crystal	symmetry	system	theory	result	experiment
trigonal C4Hf2SiZr	#156	Si-site In (In_{Si}), 1 of 4 replaced	DFT (r2SCAN)	lattice constant a 3.566 Å; lattice constant c 10.83 Å; mean distance from the doped site to its nearest neighbour 2.217 Å; change in volume per atom 1.975 %	-
orthorhombic Ba2SiO4	Pnma	Nb substituting for Si, 1 in 4	DFT (r2SCAN)	lattice constant a 7.533 Å; lattice constant b 5.869 Å; lattice constant c 10.60 Å; mean distance from the doped site to its 4 nearest neighbours 1.896 Å; change in volume per atom 4.650 %	-
tetragonal Pd2Ta3	#139	Pd-site Au (Au_{Pd}), doped with 10% gold	DFT (r2SCAN)	lattice constant a 3.290 Å; lattice constant c 15.51 Å; mean distance from the doped site to its 14 nearest neighbours 2.973 Å; change in volume per atom 0.558 %	-
cubic Al12Mo	#204	-	DFT (r2SCAN)	lattice constant a 7.535 Å	a = 7.573 Å (powder diffraction)
orthorhombic Cr3V	#63	-	DFT (r2SCAN)	lattice constant a 5.721 Å; lattice constant b 8.090 Å; lattice constant c 4.050 Å	-
monoclinic PSnTe2Y4	#10	-	DFT (r2SCAN)	lattice constant a 7.421 Å; lattice constant b 4.266 Å; lattice constant c 7.517 Å	-
tetragonal AlCu2InPt2Ti2	#115	-	DFT (r2SCAN)	lattice constant a 4.339 Å; lattice constant c 6.393 Å	-
triclinic Ag8Ba3Ga3	#2	-	DFT (r2SCAN)	lattice constant a 4.738 Å; lattice constant b 8.917 Å; lattice constant c 9.092 Å	-